Simulation summary

| Crystal | Symmetry | Case | Theory | Remark | Highest spin moment of any atom [μ_B] | observed |
|---|---|---|---|---|---|---|
| KMnCl3 | P4/mbm | (100) surface, 6.9 Å film | BEEF-vdW | not the ground state | 4.464 | - |
| orthorhombic V2NiO6(010) | Amm2 | 10.7 Å thin film | mBEEF | - | 1.667 | - |
| NpAl3 | Pm-3m | - | DFT (r2SCAN) | - | 3.526 | ordered moment = 1.3 μB (polycrystal, for Np, neutron diffraction and 237Np Mössbauer spectroscopy) |
| monoclinic VZr2NaF11 | C2/m | - | DFT (r2SCAN) | - | 2.400 | - |